Computed values

## Fe7Ni in C2/m, no. 12, uniaxial strain ∥ [100]: +1.6%
PBEsol results
calculated band gap: 0.00 eV

## cubic perovskite CsHgF3, (001) biaxial strain, ε = +1%
HSE06+D3(BJ) results
calculated band gap: 2.41 eV

## CaC2-I
HSE06@PBE results
calculated band gap: 2.64 eV

## NbVO5 in Cm, no. 8, (010) biaxial strain, ε = +2.4%
optB88-vdW results
calculated band gap: 1.75 eV

## FeCoGeSi in P2_1, no. 4, (001) biaxial strain, ε = +0.5%
PBE results
calculated band gap: 0.00 eV

## wurtzite AlP in P6_3mc, no. 186
GW (G0W0 from PBE) results
calculated band gap: 2.78 eV
measured: AlP (zincblende, F-43m): band gap = 2.45 eV (298 K, indirect)

## ZrSi5N8 in I-4, no. 82
GFN1-xTB (tight binding) results
calculated band gap: 1.85 eV

## LaFeAl2O6 in I-42m
PBE results
remark: not the ground state
calculated band gap: 0.63 eV

## HfZrSe4, nanosheet, in-plane uniaxial ε = +2.4%, ⊥ shortest lattice translation, other dimensions kept constant
GLLB-SC results
calculated band gap: 1.23 eV

## SrCdPF in P4/nmm
r²SCAN results
calculated band gap: 1.71 eV

## Zr3SSe3Te2, nanosheet
HSE06 results
calculated band gap: 0.61 eV

## γ-CuI, -2.25% biaxial strain parallel to (111), zero out-of-plane strain
PBE0 results
calculated band gap: 3.01 eV
measured: unstrained CuI (F-43m): band gap = 2.95 eV

## MgCd2Mn3Te6 in P4/mmm, at 3 GPa
SCAN results
calculated band gap: 0.00 eV

## TaWS4 in P-6m2, no. 187, +3% biaxial strain parallel to (0001), zero out-of-plane strain
rev-vdW-DF2 results
calculated band gap: 0.00 eV

## GeSiN2O in P21, -2% uniaxial strain along [010]
HSE06@PBE results
calculated band gap: 5.25 eV

## In5AlSb4As2 in Cm
PBEsol results
calculated band gap: 0.00 eV

## monoclinic KO3Cl in P21/m, +0.75% shear strain between [100] and [010]
r2SCAN0 results
calculated band gap: 8.23 eV
measured: unstrained KO3Cl (P21/m): band gap = 8.0 eV (reflection and photoemission yield spectra)

## Si2As2O in I4/mmm, no. 139
r²SCAN results
calculated band gap: 0.00 eV

## MgZnO2 in P4/mmm
GW (G0W0 from PBEsol) results
calculated band gap: 3.53 eV
measured: Mg0.5Zn0.5O (alloy): band gap = 4.5 eV (film)

## HfSn3O6 in P4/mmm, no. 123, at 2 GPa
optB88-vdW results
calculated band gap: 1.94 eV

## PtS2, nanosheet
PBE results
calculated band gap: 1.78 eV

## Cd3HgS3Se in P3m1, no. 156
WC results
remark: doubtful: the gap is so narrow that the bands may be crossed or inverted
calculated band gap: 0.02 eV

## Pb2ZrTiO6 in I4/m, no. 87
HSE06 results
calculated band gap: 3.38 eV

## ScInGa2S6 in P-3m1, no. 164
PBEsol results
calculated band gap: 0.44 eV